Calculated properties

When Hf12InPbGe4C6 in P-6 is calculated with r2SCAN, the cell volume per atom is 16.5 Å^3/atom.

When cubic Bi₂ZnS₄ in Fd-3m is calculated with r2SCAN, the cell volume per atom is 25.0 Å^3/atom.

In experiments on SeO2 (P42/mbc), the volume is 14.75 Å³/atom (286 K, diffraction). When orthorhombic SeO₂ in Pbcm is calculated with r2SCAN+rVV10, the cell volume per atom is 13.9 Å^3/atom.

When Zn6Ga10Ge9N26 in P3 is calculated with r2SCAN, the cell volume per atom is 11.5 Å^3/atom.

We ran r2SCAN+rVV10 on rhombohedral Sn₄Se₇ in R-3 and found that its cell volume per atom is 26.9 Å^3/atom.

When trigonal Ti₃CN in P3₁12 is calculated with r2SCAN, the cell volume per atom is 11.7 Å^3/atom.

When Cd2BeO3 in Cmc21 is calculated with r2SCAN, the cell volume per atom is 12.1 Å^3/atom.

We ran r2SCAN on monoclinic Rb₃AlO₃ in P2₁/c and found that its cell volume per atom is 20.2 Å^3/atom.

We ran r2SCAN on Ni3Ga3Ge2 in R3m and found that its cell volume per atom is 14.2 Å^3/atom.

We ran r2SCAN on La2HfO5 in Pnma and found that its cell volume per atom is 15.5 Å^3/atom.

When monoclinic Sr₁₆BeCr₇W₈O₄₈ in C2 is calculated with r2SCAN+U, the cell volume per atom is 12.1 Å^3/atom.

When CsPa3O8 in Cmcm is calculated with r2SCAN+rVV10, the cell volume per atom is 20.4 Å^3/atom.